- spinel MgCo₂O₄: a Pourbaix diagram (r2SCAN+U, with tabulated energies of ions and oxides) maximum percentage of non-O, non-H atoms lost to dissolution or gas evolution at pH 14 from 0.6 to 1.5 V 67 %, volume of O-bearing solid corrosion products normalised to the parent volume where the parent is least stable in the 0.6 to 1.5 V window at pH 14 0.6, max. ΔG_pbx (pH 14, 0.6 to 1.5 V) 0.04 eV per atom
- MgTi2C (space group P63/mmc): r2SCAN cell volume per atom 15.5 Å³ per atom
- PbC6ClF (space group P1): r2SCAN heat of formation -0.62 eV per atom
- TlFeS2 (space group I-42d): r2SCAN stabilization energy of the best altermagnetic state over the best non-altermagnetic state 87.8 meV per magnetic atom
- half-Heusler ScNiBi: r2SCAN heat of formation -0.70 eV per atom
- Er₂Au₂In (space group P4/mbm): r2SCAN (remark: 4f levels left out) theoretical band gap E_g 0.00 eV
- Hf₃Ni₂Os₃B₂ (space group Pmc2₁): r2SCAN cell volume per atom 13.5 Å³ per atom
- TiP₂O₆ (space group R-3): r2SCAN+rVV10 net spin moment 0.00 μB/atom